Simulation summary

We ran r2SCAN meta-GGA on BeSrRbF5 (P3m1) and found that its max. k_t² is 1.3 %, its piezoelectric charge coefficient d33 along the direction of its maximum is 6.6 pC/N, its maximum longitudinal piezoelectric stress coefficient is 0.27 C m⁻², its maximum effective transverse piezoelectric coefficient e31,f is 0.27 C m⁻², its maximum longitudinal piezoelectric voltage coefficient is 80.4 mV m/N and its maximum piezoelectric energy-harvesting FOM (e31,f)²/(ε_0ε_r) is 0.8 GPa.
We ran DFT (PBEsol) on Sn5CdP4 (I4/m) (wavelength: 532, thickness: 10) and found that its C* (CIE L*C*h) is 1, its α_sol (flat surface) is 26 %, its light transmittance τv of a layer of thickness 10 nm under daylight illumination is 10 %, its width of the hyperbolic energy window is 0.00 eV and its reflectance difference between polarizations at 532 nm is 1 points.
When CuThPO (P4/nmm) is calculated with PBEsol, at 300 K with vibrations, the vibrationally corrected PBEsol equilibrium volume at 300 K is 15.40 Å³ per atom.
We ran r²SCAN+rVV10 on ScYSCl2 (P3m1) and found that its net magnetization is 0.00 μ_B/atom.
We ran r²SCAN+rVV10, averaged at 300 K on rhombohedral Cr2S3 and found that its average hole effective mass is 1.06 mₑ.
We ran r²SCAN+rVV10 on WBa3O3N2 (Cc) and found that its ρ_calc is 6.80 g/cc, its energy relative to the most stable decomposition products is -30 meV atom⁻¹ and its cohesive energy Ec is 5.92 eV per atom.
When InSc2H2 (I4/mmm) is calculated with r2SCAN meta-GGA, the electrical resistivity of a square nanowire 8 nm wide at 300 K (r2SCAN) is 26.1 micro-ohm cm.
We ran r2SCAN meta-GGA on Al2Zn2AgIr3 (P4/mmm) and found that its enthalpy of formation is -0.61 eV per atom.
We ran r²SCAN+rVV10 on PN2H (R3) and found that its enthalpy of formation is -0.50 eV per atom.
When FeO (C2/c) is calculated with harmonic phonons (r²SCAN+U, with PBEsol+U's Born charges), the lowest q = 0 optical phonon wavenumber at the r2SCAN+U level (negative for an unstable mode) is 138 cm-1, the r2SCAN+U maximum zone-center phonon frequency without the nonanalytic correction is 521 cm-1, the wavenumber of the softest cell-doubling mode from r²SCAN+U (negative when imaginary) is 95 cm-1, the lowest phonon frequency ω_min in r2SCAN+U (negative if imaginary, otherwise set to 0) is 0 cm-1, the phonon ω_max (r2SCAN+U) is 576 cm-1 and the ⟨ωph⟩ (r2SCAN+U) is 286 cm-1. Experimentally, FeO (rock salt, Fm-3m) has a highest zone-centre phonon of 320 cm⁻¹ (inelastic neutron scattering).
When LiICl4 (P-1) is calculated with r²SCAN+D4, the enthalpy of formation is -0.88 eV per atom.
We ran r²SCAN+D3 on Lu2IrH3I2 (Cm) and found that its ρ_calc is 8.30 g/cc and its density of states at the Fermi level is 0.188 per eV per atom.